First-principles data

Crystal	Space group	System	expt.	Method	Remark	top zone-centre optical mode [cm-1]
LaScCu2O2Te2	P4mm	-	-	DFT-HSE06	without LO-TO splitting	456
Pd3W	I4/mmm	10 GPa	-	EAM (force field)	without LO-TO splitting	219
cesium hexachlorozirconate	P-3m1	uniaxially strained by +1.5% along [1-100], zero transverse strain	-	DFT-PBEsol	without LO-TO splitting	316
rutile germania	P42/mnm	under +1.5% shear between [001] and [110]	unstrained GeO2 (rutile-type, P42/mnm): highest zone-centre phonon = 873 cm⁻¹ (300 K, micro-Raman spectroscopy)	r2SCAN+D3(BJ)	without LO-TO splitting	864
Sr4Cl3FAt4	I-42m	-	-	rVV10	without LO-TO splitting	230
L21 AlFeCo2	-	-	-	SevenNet-0 (machine-learned potential)	without LO-TO splitting	312
Hf6Al3CN2	C2/m	-	-	DFT-r2SCAN	without LO-TO splitting	637
HgAg2GeS2TeSe	P1	-	-	MACE-MPA-0 (machine-learned potential)	without LO-TO splitting	308